Task: estimate the HSE06 result for a 2D sheet of BiSbSe2Te (+2% uniaxial strain along the shortest lattice vector).
Answer: calculated band gap Eg 1.22 eV

Task: estimate the optB88-vdW result for Hf3SSe5 (R3).
Answer: conduction-band effective mass 0.50 m₀

Q: What does PET-OMAD-S (machine-learned potential) give for ordered Ga0.5Al0.5Sb (P3m1) ((10-10) biaxial strain, ε = -0.5%)?
A: The strain energy is 0.445 meV per atom and the average in-plane stress (σxx + σyy)/2 (tensile > 0) is -0.495 GPa.

Q: What does rev-vdW-DF2 give for ordered Sn0.5Ge0.5Te (Pmn21) (external pressure of 1 GPa)?
A: The DOS at EF is 0.055 states/eV per atom.

Task: estimate the HSE06 result for SnAsBr (P3m1).
Answer: calculated Eg (direct) 1.511 eV

Task: estimate the PBEsol result for GaSc3C (Pm-3m).
Answer: volume per atom 17.4 Å³/atom

Task: estimate the PBE+D3(BJ) result for Bi2ZnCa2 (Ibam) (remark: without LO-TO splitting).
Answer: highest Γ-point phonon frequency 195 cm⁻¹

Task: estimate the PBEsol result for CuCsBr3 (C2221) (under biaxial strain of -1.5% in the (010) plane, other dimensions fixed).
Answer: strain energy 1.573 meV per atom and average in-plane stress (σxx + σyy)/2 (tensile > 0) -0.547 GPa

Q: What does PBEsol give for Ba2YNbO6 (Fm-3m) (remark: without LO-TO splitting)?
A: The highest Γ-point phonon frequency is 806 cm⁻¹.
When it is measured, the highest zone-centre phonon is 806 cm⁻¹ (powder, Raman).

Task: estimate the PBEsol result for CdPb3Se4 (C2/m) ((100) biaxial strain, ε = +1.5%).
Answer: volume per atom 27.2 Å³/atom

Q: What does revPBE give for FeO (I-4m2) (external pressure of 6 GPa)?
A: The calculated band gap Eg is 0.00 eV.

Task: estimate the PBEsol result for TeSe (P4/mmm) (ε_[110] = -0.75%, uniaxial).
Answer: volume per atom 26.2 Å³/atom

Q: What does rev-vdW-DF2 give for In3GaSe2S2 (P3m1) (+4.5% biaxial strain in the (0001) plane, other dimensions held)?
A: The strain energy is 28.19 meV per atom and the average in-plane stress (σxx + σyy)/2 (tensile > 0) is 3.347 GPa.

Q: What does PBE+U give for CrTi2MgO6 (P1)?
A: The enthalpy of formation is -3.12 eV/atom.

Task: estimate the WC result for PtAl2 (Fm-3m) (fixed Al2Cu cell).
Answer: density of states within about 0.2 eV of the Fermi energy 0.374 states/eV per atom and average Fermi velocity 10.16 10⁵ m/s

Task: estimate the PBE+D3(BJ) result for Ga4TeSe2S (P3m1).
Answer: frequency of the lowest Γ-point optical mode (negative values denote imaginary frequencies) 20.24 cm⁻¹

Task: estimate the PBE result for InSbSeTe2 (Imm2).
Answer: density of states within about 0.2 eV of the Fermi energy 0.414 states/eV per atom

Q: What does PET-OMAD-S (machine-learned potential) give for CdZn3O4 (P3m1)?
A: The shear modulus (VRH average) is 31.06 GPa, the polycrystalline Young's modulus (Hill) is 86.27 GPa, the C11 is 167.2 GPa, the C12 is 105.7 GPa, the C13 is 102.0 GPa and the C33 is 214.6 GPa.

Q: What does PBE+SOC give for CuIn (R-3m)?
A: The enthalpy of formation is 0.22 eV/atom.

Task: estimate the r²SCAN result for Zr2HfO6 (P-3m1) (remark: doubtful: it includes the strain energy of another functional's geometry).
Answer: enthalpy of formation -3.78 eV/atom

Task: estimate the AM05 result for ordered Sn0.5Si0.5O2 (P21) (ε_[100] = +3.6%, uniaxial).
Answer: orientationally averaged effective hole mass (harmonic average) 4.563 m₀

Task: estimate the PBE result for ReW3S6Se2 (P3m1).
Answer: magnetic moment per atom 0.04 μB per atom

Q: What does PBEsol give for ordered Ta0.5Nb0.5C (P-6) (under biaxial strain of -3% in the (10-10) plane, other dimensions fixed)?
A: The density of states within about 0.4 eV of the Fermi energy is 0.564 states/eV per atom, the strain energy is 46.16 meV per atom and the average in-plane stress (σxx + σyy)/2 (tensile > 0) is -21.05 GPa.

Q: What does PBE give for Mg8Ni3In (P-3c1)?
A: The volume per atom is 18.3 Å³/atom.